crystal	symmetry	case	observed	theory	remark	calculated band gap [eV]
B2 N1 P1	No. 25	-	-	rev-vdW-DF2	-	1.32
GaAl2B2N5	Cm	-	-	RPBE	-	3.09
S1 Sb2 Te2	No. 160	(0001) plane strained biaxially by +1%, remaining dimensions unchanged	-	HSE06@PBE	doubtful: the k-points may have missed a band edge, or a crossing of bands	0.66
Mo1 O6 W1	No. 74	shear strain of +3.6% between the [010] and [001] directions	-	PBE0@PBE	-	2.39
O2 S1 Sn1 Ti1	No. 25	-	-	r2SCAN	-	0.00
C1 O1 V2	No. 166	-	-	PBE	-	0.00
Pt2 Sn1 Te6	No. 164	-3% [1$\bar{1}$00] uniaxial strain, lateral dimensions fixed	-	PBE+D3(BJ)-ATM	-	0.00
Hf2 Nb1 Si4 Ta1	No. 47	P = 12 GPa	-	PBEsol	-	0.00
hawleyite (cadmium(II) sulfide)	-	-	band gap 2.4 eV (zincblende, 300 K, direct)	GW (G0W0 from PBE)	-	1.95
4H-Si	P63/mmc	+3% biaxial strain in the (11-20) plane	unstrained Si (diamond cubic, Fd-3m): band gap 1.1 eV	PBE	-	0.38
Al1 As1 Ga1 N1	No. 156	-	-	HSE03	-	0.00
titanic chloride	No. 13	-	-	PBE	-	2.41
cubic perovskite lead metastannate	-	-	PbSnO3 (Fd-3m): band gap 2.8 eV (powder, UV-vis diffuse reflectance)	GW (G0W0 from PBE)	-	2.57
Ge1 O8 Si3	No. 156	-	-	HSE06	-	6.59
Al2 Ga1 P3	No. 21	-	-	PBEsol	-	1.47
In1 S1 Sb1 Te2	-	isolated sheet	-	rSCAN	-	0.75
wurtzite magnesium telluride	No. 186	(0001) plane strained biaxially by +2%, remaining dimensions unchanged	unstrained MgTe (β, wurtzite, P63mc): band gap 3.49 eV (direct)	GW (G0W0 from PBE)	-	3.30
In2 La1 O6 Sc1	No. 164	-	-	PBE	-	1.97
Co1 Ge1 Pt1 Si1	No. 6	P = 7.5 GPa	-	rVV10	-	0.00
NaGeI3	Pm-3m	-	-	HSE06	-	0.34
Au2 Cu1 Sn3	No. 193	(0001) plane strained biaxially by +3%, remaining dimensions unchanged	-	PBEsol	-	0.00
O4 Pb1 Sn3	-	isolated sheet, in-plane uniaxial ε = +1.6%, ⊥ shortest lattice translation, other dimensions kept constant	-	HSE06@PBE	-	3.55
Cl3 Ge2 N3 Zn2	No. 146	-	-	HSE06@PBE	-	2.48
Cd1 Cu2 O4 Sn1	No. 164	uniaxial strain ∥ [1$\bar{1}$00]: -3%	-	PBEsol	-	0.00
Mo1 S8 W3	No. 187	-	Mo0.25W0.75S2 (alloy, P63/mmc): band gap 2.27 eV (1 layer, 300 K, scanning tunnelling spectroscopy)	PBE0@PBE	-	2.09
Cr1 Ni1 Te2	No. 164	uniaxial strain ∥ [11$\bar{2}$0]: +3%	-	r2SCAN	doubtful	0.00
Cd1 Cu2 Sn1	No. 187	+2.4% (11$\bar{2}$0) biaxial strain	-	PW91	-	0.00
Co1 Ni3 Pd2	No. 38	-	-	vdW-DF-cx	-	0.00
Ir1 Ni1 Si2	No. 25	(001) plane strained biaxially by +2%, remaining dimensions unchanged	-	PBEsol	-	0.00
HfGe5N8	R-3m	-	-	PW91+SOC	-	1.11
Ge1 N2 O1 Si1	No. 9	(010) plane strained biaxially by +3%, remaining dimensions unchanged	-	HSE06@PBE	-	4.77
Mg1 S2 Se2 Zn3	No. 156	P = 8 GPa	-	HSE06@PBE	-	3.31